Calculations on a freestanding sheet of ordered GaTe0.5S0.5 with r2SCAN (remark: doubtful) yield an E_vac − E_VBM of 5.07 eV.
With WC, we obtain for the (010) surface of Ge2Sc2SeTe4 [Cm] (8.6 Å film) an E_vac − E_VBM of 4.81 eV.
Calculations on a sheet of Pt3SeS5 [R3] (2 layers) with PBE+D3(BJ) (remark: doubtful) yield an E_vac − E_VBM of 5.60 eV.
Calculations on a sheet of In2TeSe [R3m] (1 layer) with PBEsol+D3 (remark: doubtful) yield an E_vac − E_VBM of 5.35 eV.
With PBEsol, we obtain for the (11-20) trigonal B2NP surface [P3m1, #156] (10.1-Å-thick slab) an E_vac − E_VBM of 4.57 eV.
Calculations on a freestanding sheet of trigonal PtSeTe [P3m1, #156] (1 layer thick) with PBE+D3(BJ) (remark: doubtful) yield an E_vac − E_VBM of 5.55 eV.
With HSE06+D3(BJ), we obtain for the (10-11) ilmenite NaNbO3 surface (4.5-Å-thick slab) an E_vac − E_VBM of 7.60 eV.
With PBEsol, we obtain for a neutral Te antisite on the Se site (Te(Se)) in a sheet of ordered GaTe0.25Se0.25S0.5 (supercell of 32 atoms) (remark: doubtful) an E_vac − E_VBM of 5.47 eV.
Calculations on a freestanding sheet of B2CSe with LDA (remark: doubtful) yield an E_vac − E_VBM of 4.56 eV.
With LDA, we obtain for a freestanding sheet of rhombohedral BiI3 [R-3, #148] (4-layer stack) an E_vac − E_VBM of 6.54 eV. Experiment gives BiI3 (R-3) an ionisation energy of 6.3 eV (film, ultraviolet photoelectron spectroscopy).
Calculations on the (010) monoclinic TaNbO5 surface [P21/m, #11] (9.6-Å-thick slab) with PBE yield an E_vac − E_VBM of 6.21 eV.
Calculations on the (0001) surface of SnO2 [P3121] (8.3 Å film) with PBE yield an E_vac − E_VBM of 7.58 eV. In the lab, SnO2 (rutile, P42/mnm) shows an ionisation energy of 8.5 eV.
With r2SCAN, we obtain for the (100) face of scrutinyite (PbO2) (10.1-Å-thick slab) an E_vac − E_VBM of 8.05 eV.
With PBE, we obtain for the (001) cubic ScN surface (6.8-Å-thick slab) an E_vac − E_VBM of 3.51 eV.
With HSE06@PBE, we obtain for a freestanding sheet of trigonal HfSSe [P3m1, #156] (5-layer stack) an E_vac − E_VBM of 6.11 eV.
With PBEsol, we obtain for the (010) monoclinic Ge7C surface [Cm, #8] (7.6-Å-thick slab) an E_vac − E_VBM of 4.62 eV.